## AlB5P5As in Pm, +1% uniaxial strain along [010]
rMS-RPBEl results
strain energy: 1.053 meV atom⁻¹
uniaxial stress (tension positive): 2.741 GPa

## Hf3C2N in P-3m1
r²SCAN results
lowest q = 0 optical phonon frequency ν_opt (minus sign if imaginary): 100.4 cm^-1

## LiOsF6 in P312
BLYP results
remark: doubtful: it includes the strain energy of another functional's geometry
heat of formation: -2.25 eV/atom

## AlB2PAs2 in Imm2, orthorhombic, +3.6% [010] uniaxial strain, lateral dimensions fixed
r²SCAN results
remark: without LO-TO splitting
top zone-centre optical mode: 642 cm^-1

## rutile-type ZrO2, pressurized to 8 GPa
HSEsol results
atomic volume: 12.1 Å³ per atom
observed: ZrO2 (P21/c) at ambient pressure: volume 11.74 Å³/atom (diffraction)

## MgO in P3m1, trigonal
r²SCAN+D3(BJ) results
atomic volume: 11.7 Å³ per atom
observed: MgO (Fm-3m): volume 9.34 Å³/atom (296 K, diffraction)

## SrOBr in C2/m, at 3 GPa
HSE06+D3 results
lowest q = 0 optical phonon frequency ν_opt (minus sign if imaginary): 72.09 cm^-1

## Cu2Al3GaO8 in R-3m, rhombohedral
MACE-MPA-0 (machine-learned potential) results
S-wave velocity of the polycrystalline material: 3.688 km/s
Debye temperature (elastic): 572.1 K

## Li3YAs2 in P-3m1, trigonal
mBEEF results
harmonic average of the effective mass of holes over crystal directions: 0.285 m_e

## MoCo in Pmma
HISS results
atomic volume: 12.3 Å³ per atom

## ZnTiF6 in Fm-3m, cubic
PBEsol+U results
remark: doubtful
harmonic average of the effective mass of holes over crystal directions: 1.198 m_e

## SrZrCo2 in P4/mmm, on the lattice of CaZrCo2
r²SCAN results
mean nearest-neighbour distance: 2.773 Å
average nearest-neighbor distance at the 14-coordinate Sr site: 3.180 Å